Computed values

Compound & Symmetry & Functional & Remark & Result & observed \\
\hline
Cs$_{2}$HgInBr$_{6}$ & P4/mmm & PBE+D3(BJ) & doubtful: it includes the strain energy of another functional's geometry & formation energy -1.35 eV per atom & - \\
B2 NiZn & - & DFT-PBE & - & density of states within about 0.4 eV of the Fermi level 0.496 states/eV per atom & - \\
titanium disilicide & Fm$\bar{3}$m & DFT (LDA) & doubtful: it includes the strain energy of another functional's geometry & formation energy 0.08 eV per atom & TiSi2 (Fddd): formation enthalpy = -171 kJ/mol (solute-solvent drop calorimetry) \\
BAlAsSb & P3m1 & PET-MAD-S 1.6 (machine-learned potential) & - & formation energy -0.04 eV per atom & - \\